First-principles data

| crystal | space group | system | observed | functional | remark | result |
|---|---|---|---|---|---|---|
| monoclinic Cu2GeS3 | Cc | (010) surface, 16.7 Å film | bulk Cu2GeS3 (Cc): band gap = 1.65 eV (powder, 295 K, quantum-efficiency edge) | HSE06 | - | theoretical band gap 1.4 eV |
| (110) NbN surface | #109 | slab thickness = 4.1 Å | NbN (phase not stated): work function = 3.92 eV | HSE06 | doubtful | vacuum work function 2.6 eV |
| TiCl3 | - | Sn substituting for Ti in a sheet, 12.5% Sn | - | PBE | - | total spin moment per cell 6 μB; maximum spin magnetic moment on a single atom 0.732 μB |
| Hf2CN | #166 | P-on-C substitution, 1 in every 7 substituted | - | PBEsol | - | ΔE_sub 1.5 eV |